La2InGa3Al4 (space group No. 38)
functional: DFT-HSE06
calculated VBM–CBM gap: 0.0 eV

K2NaLiCu4Se4 (space group No. 12)
functional: DFT-r2SCAN
conduction-band effective mass: 0.12 m_0

Ba2CrNbO6 (space group No. 225)
functional: DFT-r2SCAN
remark: not the ground state
maximum local spin moment: 2.536 μB

CuTlGeS4 (space group No. 82)
functional: DFT-PBEsol
density ρ: 4.964 g/cm3
average nearest-neighbour interatomic distance: 2.290 Å
lattice constant a: 5.599 Å
c lattice constant: 10.01 Å
⟨d⟩ from the Tl site to its 4 NNs: 2.564 Å

ScPtAgIn (space group F-43m)
functional: DFT-PBEsol
lowest zone-centre optic mode frequency (negative when imaginary): 77.72 cm-1
electronic mean free path ℓ at 300 K: 5.160 nm

SrCa2LaIr (space group No. 123)
functional: HISS
density of states within about 0.2 eV of the Fermi energy: 0.625 states/eV per atom

Li2AuBr (space group No. 225)
functional: HSEsol
cell volume per atom: 19 Å^3/atom

RbIO3 (space group No. 160)
functional: DFT-HSE06
lattice constant a: 6.435 Å
c lattice constant: 7.970 Å
density ρ: 4.538 g/cm3
observed: a = 6.413 Å, density = 4.471 g/cm³ (305 K)

BaCaMg (space group No. 107), +2% biaxial strain in the (110) plane, other dimensions held
functional: MS1
density of states within about 0.2 eV of the Fermi energy: 1.113 states/eV per atom
average band velocity magnitude at E_F: 3.244 10⁵ m/s
E_strain: 3.382 meV atom⁻¹
direction-averaged in-plane stress σ_ip (positive for tension): 0.724 GPa

Pb2SnS2Te (space group No. 156)
functional: HLE17
directional harmonic mean hole mass ⟨1/m_h*⟩⁻¹: 0.235 m_0

patronite VS4
functional: rVV10
cell volume per atom: 21 Å^3/atom
observed: volume = 20.99 Å³/atom (diffraction)

WMoPtAl (space group No. 216)
functional: EAM (force field)
G_H: 55.87 GPa
polycrystalline Young's modulus (Hill): 152.8 GPa
single-crystal elastic constant C11: 245.2 GPa
single-crystal elastic constant C12: 165.4 GPa
single-crystal elastic constant C44: 70.01 GPa
ν (Hill average): 0.367

GeSi2 (space group No. 119), -2% biaxial strain in the (001) plane
functional: PET-MAD-S 1.6 (machine-learned potential)
E_strain: 7.567 meV atom⁻¹
direction-averaged in-plane stress σ_ip (positive for tension): -2.971 GPa

Sr2La2O2S3 (space group No. 12)
functional: DFT-PBEsol
cell volume per atom: 25 Å^3/atom

ZrAu3 (space group No. 139)
functional: MACE-MPA-0 (machine-learned potential)
lowest zone-centre optic mode frequency (negative when imaginary): 85.74 cm-1

TiSiO4 (space group No. 65)
functional: DFT-HSE06
calculated minimum direct band gap: 2.659 eV

Sb3AlNAs3 (space group No. 8), on the lattice of In3AlNAs3
functional: DFT-HSE06
calculated VBM–CBM gap: 0.0 eV

NbAgCo2Ni2 (space group No. 44)
functional: DFT-PBEsol
ΔH_f: -0.1 eV/atom

SrMgAl2 (space group R3m)
functional: r²SCAN+D3(BJ)
cell volume per atom: 27 Å^3/atom

HfVF6 (space group No. 225)
functional: LDA+U
net magnetic moment μ: 0.4 μB/atom

RbBe4As3 (space group P4/mmm), on the lattice of KBe4As3
functional: DFT-HSE06
calculated VBM–CBM gap: 1.1 eV

Y3AuZn2 (space group No. 123)
functional: DFT-r2SCAN
intrinsic resistivity at 300 K: 45 micro-ohm cm

MgCdSn2Sb4 (space group No. 82)
functional: PET-OMat-S (machine-learned potential)
remark: without LO-TO splitting
maximum zone-center phonon frequency (no LO-TO splitting): 236 cm-1

PdAuZn (space group No. 107), +2.25% biaxial strain in the (001) plane
functional: DFT-HSE06
density of states within about 0.2 eV of the Fermi energy: 0.288 states/eV per atom
average band velocity magnitude at E_F: 10.03 10⁵ m/s
E_strain: 4.503 meV atom⁻¹
direction-averaged in-plane stress σ_ip (positive for tension): 1.923 GPa

CsBaBr3 (space group No. 62)
functional: HISS
lowest zone-centre optic mode frequency (negative when imaginary): 16.47 cm-1

Ca2ZrO4 (space group Pbam)
functional: DFT-PBEsol
directional harmonic mean hole mass ⟨1/m_h*⟩⁻¹: 1.630 m_0
G_H: 71.62 GPa
polycrystalline Young's modulus (Hill): 181.9 GPa
ν (Hill average): 0.270
longitudinal wave velocity of the polycrystalline aggregate: 7.272 km/s

MgCdZnMoO6 (space group No. 146)
functional: r²SCAN+D3(BJ)-ATM
lowest zone-centre optic mode frequency (negative when imaginary): 70.62 cm-1
average ε_∞: 5.216
long-wavelength refractive index n_∞ averaged over polarisation directions: 2.284
extraordinary minus ordinary refractive index: -0.047

ω-Ti, -1.5% uniaxial strain along [0001]
functional: GFN1-xTB (tight binding)
cell volume per atom: 18 Å^3/atom
observed: unstrained Ti (P63/mmc): volume = 17.66 Å³/atom (diffraction)

Fe3CoNi2Ge2 (space group Fmmm)
functional: DFT-PBEsol
incompressibility: 208 GPa

MgYRhCu (space group No. 216)
functional: DFT-PBEsol
cell volume per atom: 18 Å^3/atom

Bi4Se3O4 (space group No. 38)
functional: HSE03
cell volume per atom: 20 Å^3/atom

Sr2ZrTiO6 (space group No. 12)
functional: rMS-RPBEl
ΔH_f: -3.1 eV/atom